DFT results

sphalerite-type CdTe (+2% biaxial strain in the (111) plane) was studied in bond-order (force field), where its strain-induced change in total energy equals 5.781 meV per atom and its average in-plane normal stress (+ tensile, − compressive) equals 1.339 GPa.

Within revPBE+D3(BJ), AgTe3 (Im-3m, No. 229) (+1.5% uniaxial strain along [111], other dimensions held) (remark: doubtful) is found to have an average DOS within approximately ±0.2 eV of the Fermi level of 0.419 states/eV per atom and a mean carrier speed at the Fermi energy of 8.027 10⁵ m/s.

Bi6NaY (P4/mmm, No. 123) (+1.5% uniaxial strain along [001]) was studied in PBEsol, where its average DOS within approximately ±0.2 eV of the Fermi level equals 0.483 states/eV per atom, its strain-induced change in total energy equals 0.283 meV per atom and its uniaxial stress (tension positive) equals 0.358 GPa.

Within PBE, ordered In0.8Al0.2P (Imm2, No. 44) (-0.8% biaxial strain in the (100) plane) is found to have a volume of 24.9 Å³ per atom.

anti-CdI2-type OTi2 (at 2 GPa) was studied in GFN1-xTB (tight binding), where its average DOS within approximately ±0.2 eV of the Fermi level equals 1.980 states/eV per atom and its mean carrier speed at the Fermi energy equals 0.813 10⁵ m/s.

An isolated sheet of PtSSe (+2.4% biaxial strain in its plane) was studied in HSE06@PBE (remark: doubtful), where its electron affinity equals 4.48 eV.

Mo2ReS8Ta (P2/m, No. 10) (at 4.5 GPa) was studied in LDA, where its average DOS within approximately ±0.4 eV of the Fermi level equals 0.497 states/eV per atom.

A sheet of MoSe2 (+2% biaxial strain in its plane) was studied in r²SCAN (remark: without LO-TO splitting), where its highest phonon wavenumber at q = 0 (without LO–TO splitting) equals 349 cm⁻¹.

MoSi6W2 (C222, No. 21) (+0.5% biaxial strain in the (001) plane) was studied in PBE, where its volume equals 13.7 Å³ per atom.

Within PBEsol, HgZn3S3Se (P3m1) (+1% uniaxial strain along [1-100]) is found to have an average transverse strain of -0.308 %.

Within PBEsol, Hf2YZr (Pmm2, No. 25) is found to have an average DOS within approximately ±0.2 eV of the Fermi level of 0.821 states/eV per atom, a mean carrier speed at the Fermi energy of 2.787 10⁵ m/s, a shear modulus (VRH average) of 50.21 GPa, an E_Hill of 126.0 GPa, a νH of 0.254 and a polycrystalline longitudinal sound velocity of 4.016 km s⁻¹.

N4TaTiW2 (P3m1, No. 156) (at 1.5 GPa) was studied in r²SCAN, where its average DOS within approximately ±0.2 eV of the Fermi level equals 0.474 states/eV per atom.

Within Stillinger-Weber (force field), ordered Hg0.5Zn0.5S (Cm, No. 8) (-0.75% biaxial strain in the (010) plane) is found to have a strain-induced change in total energy of 0.967 meV per atom and an average in-plane normal stress (+ tensile, − compressive) of -0.913 GPa.

rock-salt SnSb (Fm-3m) (+0.8% biaxial strain in the (001) plane) was studied in SevenNet-l3i5 (machine-learned potential), where its strain-induced change in total energy equals 1.342 meV per atom and its average in-plane normal stress (+ tensile, − compressive) equals 0.890 GPa.

Within SevenNet-l3i5 (machine-learned potential), hcp Zn (P6_3/mmc, No. 194) (+2.25% biaxial strain in the (11-20) plane, other dimensions held) (remark: without LO-TO splitting) is found to have a highest phonon wavenumber at q = 0 (without LO–TO splitting) of 119 cm⁻¹. As measured, unstrained Zn (hcp, P63/mmc) has a highest zone-centre phonon of 4.57 THz (80 K, Γ3+ mode).

Within PBE, NaLiNb2Se6 (R32) is found to have a volume of 23.7 Å³ per atom.

Within PBEsol, stishovite (SiO2) (P42/mnm) (at 2.5 GPa) is found to have a lattice parameter along the a axis of 4.180 angstrom, a c-axis length of 2.679 angstrom, a density of 4.264 g cm⁻³, a mean NN distance of 1.765 angstrom and an avg. NN distance at the Si site (6 neighbors) of 1.779 angstrom. As measured, SiO2 (rutile type, P42/mnm) at ambient pressure has a = 4.18, c = 2.668 Å (single crystal, single-crystal XRD). As measured, SiO2 (stishovite (rutile structure), P42/mnm) at ambient pressure has a density of 4.29 g/cm³ (298 K).

Within PBEsol, Ag3Pt (Pm-3m, No. 221) is found to have a volume of 16.1 Å³ per atom.

Within PBEsol, ordered Ag3Ga0.5Al0.5F6 (R-3m, No. 166) (remark: doubtful) is found to have a hole eff. mass (directional harmonic avg.) of 4.481 m_0.

Within LDA, B20 NiSi (P213) (-0.8% biaxial strain in the (001) plane) is found to have a volume of 10.8 Å³ per atom. Measurements on unstrained NiSi (Pnma) find a volume of 12.09 Å³/atom (diffraction).

AuF3Mg (Pm-3m, No. 221) (on the lattice of MgHgF3) was studied in PBEsol, where its average DOS within approximately ±0.2 eV of the Fermi level equals 0.756 states/eV per atom.

ordered InP0.5Sb0.5 (P3m1, No. 156) was studied in PBE+D3, where its volume equals 30.9 Å³ per atom.

Within MACE-MPA-0 (machine-learned potential), MnPtSb (I-4m2, No. 119) (remark: not the ground state; doubtful) is found to have a B0 of 112 GPa.

Within PBEsol, Ru3Ir2Co (C2/m) (+1% biaxial strain in the (100) plane, other dimensions held) is found to have a magnetic moment per atom of 0.11 μ_B/atom.

Within r²SCAN, CoNi4Si10 (I4/m) (-1% biaxial strain in the (001) plane) is found to have a strain perpendicular to the (001) plane of 1.221 %.

Within PBEsol, shandite Ni3Pb2S2 is found to have a volume of 17.2 Å³ per atom. Experiment gives it a volume of 17.51 Å³/atom (diffraction).

Cl3Li2 (R-3c, No. 167) was studied in LDA, where its heat of formation equals -1.47 eV/atom.

AgK2S4V (Fddd, No. 70) (on the lattice of K2AgVSe4) was studied in TPSS, where its calculated Eg equals 1.41 eV.

RhCu3Al8 (C2) (+1.2% biaxial strain in the (001) plane) was studied in MACE-MPA-0 (machine-learned potential), where its volume equals 15.2 Å³ per atom.

BiGaNi2 (Pmc2_1, No. 26) (-2.4% uniaxial strain along [001]) was studied in PBEsol, where its volume equals 15.8 Å³ per atom.

Within MACE-MPA-0 (machine-learned potential), TlAsGe2N4 (I-4) (remark: without LO-TO splitting) is found to have a highest phonon wavenumber at q = 0 (without LO–TO splitting) of 663 cm⁻¹.

GeHfPt (F-43m, No. 216) (on the lattice of TiPtGe) was studied in PET-OMat-S+D3(BJ) (machine-learned potential), where its shear modulus (VRH average) equals 69.90 GPa, its E_Hill equals 190.9 GPa, its elastic stiffness c11 equals 306.4 GPa, its elastic stiffness c12 equals 201.6 GPa, its elastic stiffness c44 equals 84.80 GPa and its νH equals 0.365.